With r2SCAN+rVV10, we obtain for orthorhombic bismuth metasilicate (Cmc2_1) a bulk modulus of 88 GPa. In experiments on Bi2SiO5 (monoclinic ferroelectric, Cc), the bulk modulus is 69 GPa (300 K, high-pressure synchrotron powder XRD).